First-principles data

rhombohedral CaCd<sub>2</sub>Zn<sub>2</sub>Te<sub>5</sub> in #160
functional: PET-OMat-S (machine-learned potential)
cell volume per atom: 35.1 Å^3/atom

trigonal SrMg<sub>5</sub>Bi<sub>4</sub> in #164
functional: vdW-DF
cell volume per atom: 32.0 Å^3/atom

orthorhombic HfSi<sub>2</sub>GeO<sub>8</sub> in #35, 1.5 GPa
functional: PBEsol
cell volume per atom: 9.3 Å^3/atom

hexagonal InGaSSe in #186
functional: HSE06+D3(BJ)
cell volume per atom: 24.3 Å^3/atom

trigonal Ti<sub>6</sub>Sc<sub>2</sub>O in #164
functional: PBEsol
cell volume per atom: 16.5 Å^3/atom

rhombohedral In<sub>3</sub>GaSe<sub>3</sub>S in #160, 3 GPa
functional: HSE06+D3(BJ)
cell volume per atom: 24.5 Å^3/atom

hexagonal TaRhNi in #194
functional: PET-OMat-S (machine-learned potential)
cell volume per atom: 14.1 Å^3/atom

tetragonal Au2MgSiTe4 in No. 82
functional: PBE0+SOC
cell volume per atom: 30.3 Å^3/atom

hexagonal Hf<sub>4</sub>InGaO<sub>2</sub> in #187
functional: PBEsol
cell volume per atom: 15.6 Å^3/atom

orthorhombic W<sub>4</sub>SiC<sub>3</sub> in #42
functional: OFR2
cell volume per atom: 11.7 Å^3/atom

rhombohedral CsBiSeTe in #160
functional: r²SCAN
cell volume per atom: 37.8 Å^3/atom

orthorhombic TaNbSi in #69
functional: HISS+SOC
cell volume per atom: 16.0 Å^3/atom

CsCl-type ruthenium aluminide, uniaxial [001] strain of -1.2%
functional: PET-OMAD-S (machine-learned potential)
cell volume per atom: 13.1 Å^3/atom
expt.: unstrained RuAl (Pm-3m): volume 13.39 Å³/atom (diffraction)

Mg2ZnGa5 in Cmmm
functional: r²SCAN
cell volume per atom: 17.5 Å^3/atom

tetragonal CuAuZnPbSe<sub>4</sub> in #82
functional: r²SCAN
cell volume per atom: 25.3 Å^3/atom

orthorhombic Sc<sub>2</sub>FeRuIn<sub>2</sub> in #38, uniaxial [100] strain of +3.6%
functional: SOGGA
cell volume per atom: 17.4 Å^3/atom

tetragonal Na2AgAsTe4 in No. 82
functional: HSE06
cell volume per atom: 33.2 Å^3/atom

tetragonal V<sub>4</sub>MoAl in #123, 6 GPa
functional: r²SCAN
cell volume per atom: 13.5 Å^3/atom

tetragonal CuBS<sub>2</sub> in #122
functional: vdW-DF2
cell volume per atom: 15.3 Å^3/atom

monoclinic Sr<sub>4</sub>CdHgAs<sub>4</sub> in #8
functional: SG4
cell volume per atom: 28.0 Å^3/atom

La7YSe12 in C2
functional: HSE06
cell volume per atom: 34.4 Å^3/atom

CsLiO in P4/nmm
functional: TPSS
remark: doubtful: it relaxed to a cell whose proportions differ from the given one's by over 8%
cell volume per atom: 21.1 Å^3/atom

tetragonal HfPb<sub>2</sub> in #129
functional: SevenNet-l3i5 (machine-learned potential)
cell volume per atom: 27.3 Å^3/atom

monoclinic Rb<sub>2</sub>I<sub>2</sub>BrCl in #8
functional: HSE06
cell volume per atom: 45.4 Å^3/atom

orthorhombic LaAg<sub>2</sub>Zn<sub>2</sub> in #69
functional: r²SCAN
cell volume per atom: 20.8 Å^3/atom

Ga2Te2BrI in Cm
functional: LDA
cell volume per atom: 31.9 Å^3/atom

orthorhombic Mo<sub>2</sub>CoB<sub>2</sub> in #71
functional: r²SCAN
cell volume per atom: 10.1 Å^3/atom

tetragonal RbAgMgCl<sub>4</sub> in #107
functional: r²SCAN
cell volume per atom: 26.8 Å^3/atom

tetragonal BeAg2SnSe4 in No. 121
functional: MS0
cell volume per atom: 24.3 Å^3/atom

tetragonal Ta<sub>4</sub>C in #141
functional: HSE03+SOC
cell volume per atom: 15.6 Å^3/atom

Tl2Ga2Se3Te in R3m, +2.4% biaxial strain in the (0001) plane
functional: r²SCAN+D3(BJ)
cell volume per atom: 29.9 Å^3/atom

tetragonal ordered Zr<sub>0.5</sub>Ti<sub>0.5</sub>Au<sub>4</sub> in #83
functional: EAM (force field)
cell volume per atom: 18.1 Å^3/atom